{"formula": "Sn3ZnCs2Se8", "sg": "P212121", "xc": "MS2", "volume per atom [Å³ per atom]": 34, "experimental value": "volume = 32.44 Å³/atom (293 K, diffraction)"}
{"formula": "Tl2Hg3Se4", "sg": "C2/c", "xc": "HSE06 hybrid DFT", "calculated Eg^dir [eV]": 2.33, "experimental value": "optical gap = 1.57 eV (at an unstated temperature)"}